Calculated properties

We ran HSE06 hybrid DFT on Dy2Mo2O7 in I41/a (remark: 4f levels left out) and found that its calculated Eg^dir is 1.41 eV. In the lab, Dy2Mo2O7 (Fd-3m) shows a band gap of 0.17 eV (single crystal, 10 K, optical conductivity). When trigonal CeHgBr6 in P-31m is calculated with HSE06 hybrid DFT, the calculated Eg^dir is 2.36 eV, the calculated band gap with SOC is 2.10 eV and the calculated smallest direct gap including spin–orbit coupling (SOC) is 2.11 eV. We ran HSE06 hybrid DFT on Dion–Jacobson CsNdTa2O7 in P4/mmm (remark: 4f levels left out) and found that its calculated Eg^dir is 3.97 eV, its calculated band gap with SOC is 3.62 eV and its calculated smallest direct gap including spin–orbit coupling (SOC) is 3.88 eV. In experiments on CsNdTa2O7 (phase not stated), the band gap is 4.4 eV (powder). When rhombohedral Bi2SnTe4 in R-3m is calculated with HSE06 hybrid DFT, the calculated Eg^dir is 0.84 eV and the calculated band gap with SOC is 0.00 eV. When Fr2Co3S4 in Ibam is calculated with r2SCAN+rVV10, the calculated Eg^dir is 0.93 eV and the calculated band gap with SOC is 0.69 eV. When cubic spinel zinc indate is calculated with GW (G₀W₀@r2SCAN), the calculated Eg^dir is 3.31 eV, the quasi-particle pole strength at the valence band top is 0.76, the renormalisation factor Z at the conduction-band minimum is 0.83, the calculated band gap with SOC is 3.27 eV and the calculated smallest direct gap including spin–orbit coupling (SOC) is 3.31 eV. We ran HSE06 hybrid DFT on rhombohedral RbAc2US6 in R3 and found that its calculated Eg^dir is 2.65 eV. When monoclinic Ba2CrO4 in P2_1/c is calculated with HSE06 hybrid DFT, the calculated Eg^dir is 3.31 eV.